Calculated properties

With r²SCAN+U, we obtain for triclinic calcium manganese oxide CaMn16O32 (space group P1) a largest atomic magnetic moment of 3.27 Bohr magnetons, a μ_0M_s of 0.00 T and an energy change from FM to the most stable non-FM ordering of -5 meV per magnetic atom.
Calculations on orthorhombic scandium chromium germanide ScCrGe2 (space group Pbam) with DFT-r2SCAN yield a largest atomic magnetic moment of 2.74 Bohr magnetons, a μ_0M_s of 0.00 T, a magnitude of the spin polarization at the Fermi level of 0.00 % and an energy change from FM to the most stable non-FM ordering of -115 meV per magnetic atom.
Calculations on Cr6Ni16Si7 (space group Fm-3m) with DFT-r2SCAN yield a largest atomic magnetic moment of 3.31 Bohr magnetons, a μ_0M_s of 0.29 T, a magnitude of the spin polarization at the Fermi level of 13 % and an energy change from FM to the most stable non-FM ordering of -212 meV per magnetic atom.
Calculations on cubic Fe-Pt compound Fe3Pt (space group Fm-3m) with DFT-r2SCAN yield a largest atomic magnetic moment of 3.15 Bohr magnetons, a μ_0M_s of 2.11 T, a magnitude of the spin polarization at the Fermi level of 54 % and an energy change from FM to the most stable non-FM ordering of 193 meV per magnetic atom. Experimentally, Fe3Pt (Cu3Au type, Pm-3m) has a saturation moment per atom of 2.24 μB (0 K, ordered state). Experimentally, Fe3Pt (Pm-3m) has an ordered moment of 2.7 μB (for Fe).
With r²SCAN+U, we obtain for monoclinic calcium vanadium oxide CaV3O8 (space group C2/m) (remark: the magnetic order is undecided) a largest atomic magnetic moment of 0.78 Bohr magnetons, a μ_0M_s of 0.07 T and an energy change from FM to the most stable non-FM ordering of 0.0 meV per magnetic atom.
With DFT-r2SCAN, we obtain for Mn2Fe3Al4 (space group C2/m) (remark: the magnetic order is undecided) a largest atomic magnetic moment of 3.20 Bohr magnetons, a μ_0M_s of 0.00 T, a magnitude of the spin polarization at the Fermi level of 0.00 % and an energy change from FM to the most stable non-FM ordering of -3 meV per magnetic atom.
With r²SCAN+rVV10, we obtain for hexagonal chromium molybdenum sulfide CrMoS4 (space group P-6m2) a largest atomic magnetic moment of 1.65 Bohr magnetons, a μ_0M_s of 0.00 T, a magnitude of the spin polarization at the Fermi level of 0.00 % and an energy change from FM to the most stable non-FM ordering of -177.4 meV per magnetic atom.
Calculations on orthorhombic Ge2V3O8 (space group Cmce) with DFT-HSE06 yield a largest atomic magnetic moment of 2.07 Bohr magnetons, a μ_0M_s of 0.00 T and an energy change from FM to the most stable non-FM ordering of -84 meV per magnetic atom.
With r²SCAN+U, we obtain for monoclinic WSi2O6 (space group C2/c) (remark: the magnetic order is undecided) a largest atomic magnetic moment of 0.91 Bohr magnetons, a μ_0M_s of 0.21 T and an energy change from FM to the most stable non-FM ordering of 0.0 meV per magnetic atom.
With DFT-r2SCAN, we obtain for Ba2NiWO6 (space group Fm-3m) a largest atomic magnetic moment of 1.68 Bohr magnetons, a μ_0M_s of 0.00 T and an energy change from FM to the most stable non-FM ordering of -21 meV per magnetic atom. Experimentally, it has an ordered moment of 2.3 μB (perovskite, for Ni, neutron diffraction).
Calculations on orthorhombic Mn-Ni compound MnNi2 (space group Cmmm) with DFT-r2SCAN (remark: the magnetic order is undecided) yield a largest atomic magnetic moment of 3.55 Bohr magnetons, a μ_0M_s of 1.65 T, a magnitude of the spin polarization at the Fermi level of 47 % and an energy change from FM to the most stable non-FM ordering of 3 meV per magnetic atom.
With DFT-r2SCAN, we obtain for tetragonal rhodium iron germanide Rh2FeGe (space group I4/mmm) a largest atomic magnetic moment of 3.32 Bohr magnetons, a μ_0M_s of 0.89 T and a magnitude of the spin polarization at the Fermi level of 5 %. Experimentally, Rh2FeGe (L21 type, tetragonally distorted, I4/mmm) has a saturation moment per atom of 0.547 μB (77 K, in 3 kOe field, may be unsaturated).
With DFT-r2SCAN, we obtain for tetragonal Ti-Ni-Bi compound Ti4NiBi2 (space group I4/mcm) a largest atomic magnetic moment of 0.50 Bohr magnetons, a μ_0M_s of 0.00 T, a magnitude of the spin polarization at the Fermi level of 0.00 % and an energy change from FM to the most stable non-FM ordering of -13 meV per magnetic atom.
With DFT-r2SCAN, we obtain for monoclinic vanadium telluride V3Te4 (space group C2/m) (remark: the magnetic order is undecided) a largest atomic magnetic moment of 2.31 Bohr magnetons, a μ_0M_s of 0.48 T, a magnitude of the spin polarization at the Fermi level of 98 % and an energy change from FM to the most stable non-FM ordering of 1 meV per magnetic atom.
Calculations on pyrochlore La2Ir2O7 with DFT-r2SCAN (remark: the magnetic order is undecided) yield a largest atomic magnetic moment of 0.37 Bohr magnetons, a μ_0M_s of 0.10 T and a magnitude of the spin polarization at the Fermi level of 42 %.
With DFT-r2SCAN, we obtain for Mn2AlGe (space group I4mm) a largest atomic magnetic moment of 3.48 Bohr magnetons, a μ_0M_s of 0.06 T and a magnitude of the spin polarization at the Fermi level of 39 %.
Calculations on ScCo2 (space group Fd-3m) with DFT-r2SCAN yield a largest atomic magnetic moment of 1.53 Bohr magnetons, a μ_0M_s of 0.60 T, a magnitude of the spin polarization at the Fermi level of 61 % and an energy change from FM to the most stable non-FM ordering of 72 meV per magnetic atom.
Calculations on monoclinic hafnium vanadium oxide HfVO4 (space group C2/m) with r²SCAN+U (remark: the magnetic order is undecided) yield a largest atomic magnetic moment of 0.74 Bohr magnetons, a μ_0M_s of 0.15 T and an energy change from FM to the most stable non-FM ordering of 0.0 meV per magnetic atom.
Calculations on orthorhombic strontium nickel nitride Sr3Ni7N4 (space group Immm) with DFT-r2SCAN yield a largest atomic magnetic moment of 0.53 Bohr magnetons, a μ_0M_s of 0.00 T, a magnitude of the spin polarization at the Fermi level of 0.00 % and an energy change from FM to the most stable non-FM ordering of -9 meV per magnetic atom.
With DFT-r2SCAN, we obtain for hexagonal Ti-Cu-Sn compound TiCuSn (space group P63mc) (remark: the magnetic order is undecided) a largest atomic magnetic moment of 0.41 Bohr magnetons, a μ_0M_s of 0.00 T, a magnitude of the spin polarization at the Fermi level of 0.00 % and an energy change from FM to the most stable non-FM ordering of -2 meV per magnetic atom.
With r²SCAN+rVV10, we obtain for tetragonal rubidium sodium cobalt oxide Rb2Na4Co2O5 (space group P42/mnm) a largest atomic magnetic moment of 2.21 Bohr magnetons, a μ_0M_s of 0.00 T and an energy change from FM to the most stable non-FM ordering of -110 meV per magnetic atom.
Calculations on orthorhombic iron cobalt boride FeCoB (space group Fmmm) with DFT-r2SCAN yield a largest atomic magnetic moment of 2.40 Bohr magnetons, a magnitude of the spin polarization at the Fermi level of 59 % and an energy change from FM to the most stable non-FM ordering of 102 meV per magnetic atom.
Calculations on G-phase Nb6Co16Ge7 with DFT-r2SCAN yield a largest atomic magnetic moment of 1.38 Bohr magnetons, a μ_0M_s of 0.00 T, a magnitude of the spin polarization at the Fermi level of 0.00 % and an energy change from FM to the most stable non-FM ordering of -39 meV per magnetic atom.
With r²SCAN+U, we obtain for monoclinic barium zinc cobalt fluoride BaZnCoF7 (space group P21/c) a largest atomic magnetic moment of 3.09 Bohr magnetons, a μ_0M_s of 0.00 T and an energy change from FM to the most stable non-FM ordering of -2 meV per magnetic atom.
With DFT-r2SCAN, we obtain for orthorhombic scandium titanium silicide Sc2Ti3Si4 (space group Pnma) (remark: the magnetic order is undecided) a largest atomic magnetic moment of 0.38 Bohr magnetons, a μ_0M_s of 0.09 T, a magnitude of the spin polarization at the Fermi level of 17 % and an energy change from FM to the most stable non-FM ordering of 4 meV per magnetic atom.
Calculations on tetragonal calcium cobalt arsenide CaCo2As2 (space group I4/mmm) with DFT-r2SCAN yield a largest atomic magnetic moment of 0.86 Bohr magnetons, a μ_0M_s of 0.24 T, a magnitude of the spin polarization at the Fermi level of 16 % and an energy change from FM to the most stable non-FM ordering of 9 meV per magnetic atom. In the lab, it shows an ordered moment of 0.37 μB (for Co, 10 K, saturation magnetisation).
With r²SCAN+rVV10, we obtain for PaV3O6 (space group R3) a largest atomic magnetic moment of 1.88 Bohr magnetons, a μ_0M_s of 0.20 T and an energy change from FM to the most stable non-FM ordering of -79 meV per magnetic atom.
With DFT-r2SCAN, we obtain for B2 FeCo (space group Pm-3m) a largest atomic magnetic moment of 3.09 Bohr magnetons, a μ_0M_s of 2.46 T, a magnitude of the spin polarization at the Fermi level of 17.6 % and an energy change from FM to the most stable non-FM ordering of 339 meV per magnetic atom. Experiment gives it an ordered moment of 2.9 μB (for Fe) and a saturation magnetisation of 2.433 T (wairauite).
Calculations on monoclinic barium diazenide (space group C2/c) with DFT-r2SCAN yield a largest atomic magnetic moment of 0.22 Bohr magnetons, a μ_0M_s of 0.00 T, a magnitude of the spin polarization at the Fermi level of 0.00 % and an energy change from FM to the most stable non-FM ordering of -27 meV per magnetic atom.
With DFT-r2SCAN, we obtain for tetragonal Dy-V-Ga compound DyV2Ga4 (space group I4/mmm) (remark: 4f moments left out) a largest atomic magnetic moment of 1.73 Bohr magnetons, a μ_0M_s of 0.00 T, a magnitude of the spin polarization at the Fermi level of 0.00 % and an energy change from FM to the most stable non-FM ordering of -147 meV per magnetic atom.
With r²SCAN+U+rVV10, we obtain for cubic neodymium copper iron oxide NdCu3Fe4O12 (space group Im-3) (remark: 4f moments left out) a largest atomic magnetic moment of 3.90 Bohr magnetons, a μ_0M_s of 0.00 T and an energy change from FM to the most stable non-FM ordering of -195 meV per magnetic atom.
Calculations on hexagonal manganese rhodium arsenide MnRhAs (space group P-62m) with DFT-r2SCAN yield a largest atomic magnetic moment of 3.94 Bohr magnetons, a μ_0M_s of 0.00 T, a magnitude of the spin polarization at the Fermi level of 0.00 % and an energy change from FM to the most stable non-FM ordering of -15 meV per magnetic atom. Experiment gives it an ordered moment of 3.55 μB (hexagonal Fe2P-type, for Mn, 6 K, neutron diffraction).